Calculated properties

crystal & space group & system & theory & remark & result & measured \\
\hline
monoclinic Cu$_2$V$_2$O$_7$ & C2/m, monoclinic & - & PBE & - & E$_{form}$ -1.71 eV/atom & - \\
rhombohedral Al$_2$SeS & R3m, rhombohedral & - & PBE+D3 & - & theoretical minimum direct band gap 2.325 eV & - \\
hexagonal WN & P6$_3$mc, hexagonal & +1% strain applied along the [0001] axis & PBEsol & - & cell length a 5.656 Å; cell length c 5.797 Å; density ρ 16.37 g cm⁻³; mean distance to the closest neighbouring atom 2.158 Å; shortest W–X distance (X in the first shell) 2.152 Å; longest W bond length in the first coordination shell 2.220 Å & unstrained WN (phase not stated): density = 15940 kg/m³, or 15.94 g/cm³ \\
SrZrO3 & Amm2 & - & PBEsol & - & theoretical minimum direct band gap 3.659 eV & - \\
tetragonal Ba$_2$TiTaO$_6$ & P4/mmm, tetragonal & (001) plane strained biaxially by -3% & SevenNet-l3i5 (machine-learned potential) & - & average volume per atom 13.2 Å^3/atom & - \\
tetragonal Na$_2$TaNbO$_6$ & P4/mmm, tetragonal & - & PBE & doubtful: it includes the strain energy of another functional's geometry & E$_{form}$ -2.55 eV/atom & - \\
rhombohedral InBP$_2$ & R3m, rhombohedral & - & PBE & - & density ρ 4.204 g cm⁻³; mean distance to the closest neighbouring atom 2.136 Å; cell length a 3.683 Å; cell length c 18.93 Å; mean radius of the first coordination shell around the phosphorus site 2.143 Å & - \\
monoclinic La$_2$Lu$_2$N$_3$F$_3$ & Pm, monoclinic & - & SevenNet-l3i5+D3(BJ) (machine-learned potential) & - & average volume per atom 15.5 Å^3/atom & - \\
Sb4GaVO10 & Cm & -2.4% biaxial strain in the (001) plane & LDA & doubtful & conduction-band effective mass 3.33 m₀ & - \\
tetragonal In$_5$PAs$_4$ & I$\bar{4}$m2, tetragonal & - & LDA & - & E$_{form}$ -0.21 eV/atom & - \\
monoclinic Hf$_3$ZrN$_4$ & C2/m, monoclinic & -3% strain applied along the [010] axis & PET-OMat-S (machine-learned potential) & - & energy difference ΔE with respect to the unstrained lattice 10.85 meV/atom; longitudinal stress in uniaxial tension (+) or compression (−) -10.26 GPa & - \\
orthorhombic PbSnSSe & Pmm2, orthorhombic & -1.5% strain applied along the [001] axis & AM05 & - & theoretical energy gap 0.00 eV & - \\
PtPdSi2 & Pmn21 & -3% biaxial strain in the (001) plane & PBE & - & longest Si bond length in the first coordination shell 2.753 Å; ε$_{zz}$ (z normal to the (001) plane) 3.358 % & - \\
orthorhombic NbMoO$_5$ & Amm2, orthorhombic & -0.5% strain applied along the [001] axis & PBEsol & - & density of electronic states g(E) within roughly 0.2 eV on either side of the Fermi level 0.291 states/eV per atom; spin polarisation in the vicinity of the Fermi level 20.59 %; largest local spin magnetic moment μ$_{spin}$ 0.461 μ_B; energy difference ΔE with respect to the unstrained lattice 0.304 meV/atom; longitudinal stress in uniaxial tension (+) or compression (−) -0.845 GPa & - \\
orthorhombic FeCoNi$_2$ & Pmm2, orthorhombic & - & MACE-MPA-0 (machine-learned potential) & - & average volume per atom 11.2 Å^3/atom & - \\
monoclinic SnGe$_2$S$_3$ & Cm, monoclinic & - & PBE & - & conduction-band effective mass 0.56 m₀ & - \\
orthorhombic BaSrZr$_2$O$_6$ & Amm2, orthorhombic & strained +1.5% in shear between [010] and [001] & optB86b-vdW & doubtful & hole effective mass (harmonic mean over directions) 1.412 m₀ & - \\
tetragonal VMoO$_5$ & P4/n, tetragonal & biaxially strained by +2.4% in the (001) plane, cell otherwise fixed & LDA & - & density of electronic states g(E) within roughly 0.4 eV on either side of the Fermi level 0.359 states/eV per atom; largest local spin magnetic moment μ$_{spin}$ 0.000 μ_B & unstrained VMoO5 (P4/n): ordered moment = 0.41 μB (for V, 2 K, neutron powder diffraction) \\
monoclinic GeSi$_9$ & Cm, monoclinic & - & PET-OMat-S (machine-learned potential) & - & lowest optical-branch frequency at the BZ center (negative for an imaginary mode) 106.4 1/cm & - \\
TaRuCo2 & P4/mmm & - & MACE-MPA-0 (machine-learned potential) & - & E$_{form}$ -0.21 eV/atom & - \\
orthorhombic MnCoPtNi$_5$ & Pmmm, orthorhombic & - & PBE & - & longest Ni bond length in the first coordination shell 2.590 Å & - \\
cubic KBaHfBiO$_6$ & F$\bar{4}$3m, cubic & under an applied pressure of 12 GPa & PBE & - & average volume per atom 13.9 Å^3/atom & - \\
rhombohedral BaAl$_2$ZrO$_6$ & R32, rhombohedral & under an applied pressure of 6 GPa & HSE06 & - & theoretical minimum direct band gap 4.614 eV & - \\
trigonal SrZn$_2$P$_2$ & P$\bar{3}$m1, trigonal & strained +1.5% in shear between [11$\bar{2}$0] and [0001] & PET-MAD-S 1.6 (machine-learned potential) & without LO-TO splitting & highest optical phonon frequency at Γ 299 1/cm & SrZn2P2 (P-3m1): highest zone-centre phonon = 313 cm⁻¹ (film, Raman) \\
tetragonal GeSnSTe & P4/mmm, tetragonal & - & PET-MAD-S 1.6 (machine-learned potential) & - & E$_{form}$ -0.07 eV/atom & - \\
orthorhombic GdPd & Cmcm, orthorhombic & -1.5% strain applied along the [010] axis & PBEsol & - & density of electronic states g(E) within roughly 0.2 eV on either side of the Fermi level 0.745 states/eV per atom; mean magnitude of the group velocity on the Fermi surface 4.341 10⁵ m/s; spin polarisation in the vicinity of the Fermi level -12.43 %; largest local spin magnetic moment μ$_{spin}$ 6.837 μ_B; energy difference ΔE with respect to the unstrained lattice 1.201 meV/atom; longitudinal stress in uniaxial tension (+) or compression (−) -1.153 GPa & - \\
ferroelectric NaNO$_2$ & - & +0.8% strain applied along the [001] axis & HSE06@PBE & - & theoretical energy gap 4.39 eV & unstrained NaNO2 (Imm2): optical gap = 3.14 eV (single crystal, 298 K, approximate, optical absorption edge) \\
xifengite (Fe$_5$Si$_3$) & - & (0001) plane strained biaxially by -1.2% & PBEsol & - & average volume per atom 10.8 Å^3/atom & unstrained Fe5Si3 (P63/mcm): volume = 11.58 Å³/atom (diffraction) \\
monoclinic Hf$_2$Ni$_2$GeSi$_3$ & Pm, monoclinic & +2% strain applied along the [100] axis & PBE & - & density of electronic states g(E) within roughly 0.2 eV on either side of the Fermi level 0.532 states/eV per atom; energy difference ΔE with respect to the unstrained lattice 2.511 meV/atom; longitudinal stress in uniaxial tension (+) or compression (−) 2.120 GPa & - \\
orthorhombic Cs$_2$Pb$_2$Cl$_5$Br & Cmmm, orthorhombic & strained +4.5% in shear between [010] and [100] & PBE0@PBE & - & theoretical minimum direct band gap 3.187 eV & - \\
orthorhombic Co$_3$Pt$_3$Al$_2$ & Fmmm, orthorhombic & - & EAM (force field) & doubtful: it relaxed to a cell whose proportions differ from the given one's by over 8%; without LO-TO splitting & highest optical phonon frequency at Γ 319 1/cm & - \\
tetragonal ZrOS & P4/nmm & +2% biaxial strain in the (001) plane & LDA & - & lowest optical-branch frequency at the BZ center (negative for an imaginary mode) 170.0 1/cm & - \\